Calculated properties

MoTe2 (Pnnm) was studied in optB88-vdW, where its volume equals 25.1 Å³/atom. In the lab, MoTe2 (P63/mmc) shows a volume of 24.96 Å³/atom (diffraction).

KTaO₃ (Pm3̄m) (uniaxial strain ∥ [111]: -1%) was studied in DFT-PBEsol, where its volume equals 12.6 Å³/atom. In the lab, unstrained KTaO3 (Pm-3m) shows a volume of 12.69 Å³/atom (298 K, diffraction).

Mg4ZnO5 (Immm) (-2% biaxial strain in the (010) plane) was studied in rigid-ion Morse (force field), where its volume equals 9.2 Å³/atom.

Ba₂ScO₃F (P4/nmm) was studied in DFT-r2SCAN, where its min. optical phonon freq. at Γ (imag. as negative) equals 45.18 cm^-1, its mean κ_lat (T = 300 K) equals 3.498 W/(m K), its phonon thermal conductivity κph in the plane normal to c at 300 K equals 4.310 W/(m K), its lattice thermal conductivity in the c direction at 300 K equals 1.875 W/(m K) and its isotopically pure lattice thermal conductivity κ_pure at 300 K, averaged over x, y and z equals 3.503 W/(m K).

Within DFT-r2SCAN, Al3BN4 (P-43m) (-0.5% biaxial strain in the (110) plane) (remark: without LO-TO splitting) is found to have a highest phonon wavenumber at q = 0 (without LO–TO splitting) of 793 cm^-1.

Within SOGGA, AlB2-type CrB2 (P6/mmm) is found to have a min. optical phonon freq. at Γ (imag. as negative) of 444.8 cm^-1.

Within r²SCAN+D3(BJ), Cs₂NaInH₆ (Fm3̄m) is found to have a volume of 16.9 Å³/atom.

Within DFT-HSE06, CsAcSe2 (P63/mmc) is found to have a calculated minimum direct energy gap of 3.495 eV.

Li₂SiS₃ (Cmc2₁) was studied in SCAN0, where its calculated electronic band gap equals 5.09 eV.

Within optB88-vdW, MgHfPd₂ (Cmmm) is found to have a near-Fermi-level density of states (DOS, window half-width ≈ 0.4 eV) of 0.608 states/eV per atom.

Within HLE16, Au2ZnSiSe4 (I-4) is found to have a calculated minimum direct energy gap of 0.907 eV.

Within PET-OMAD-S+D3(BJ) (machine-learned potential), Mg₂Al₂Se₃Te₂ (P3̄m1) is found to have a min. optical phonon freq. at Γ (imag. as negative) of 32.43 cm^-1.

Pd₄AuIn (C2/m) (under 9 GPa pressure) was studied in PET-MAD-S 1.6 (machine-learned potential), where its min. optical phonon freq. at Γ (imag. as negative) equals 104.7 cm^-1.

BaAuZn₃ (I4mm) was studied in DFT-HSE06 (remark: doubtful: it relaxed to a cell whose proportions differ from the given one's by over 8%), where its formation energy from the elements equals -0.33 eV atom⁻¹.

Within DFT-r2SCAN, ScGaAl₂N₄ (P4̄2m) (biaxially strained by +1% in the (001) plane) (remark: without LO-TO splitting) is found to have a highest phonon wavenumber at q = 0 (without LO–TO splitting) of 712 cm^-1.

Within HSE06+BSE, CaTa₂O₆ (C2/m) is found to have a binding energy of the lowest zero-momentum exciton of 1.056 eV, a spectral position of the lowest-energy bright exciton of 5.241 eV and a n(589 nm) with excitonic effects of 2.051.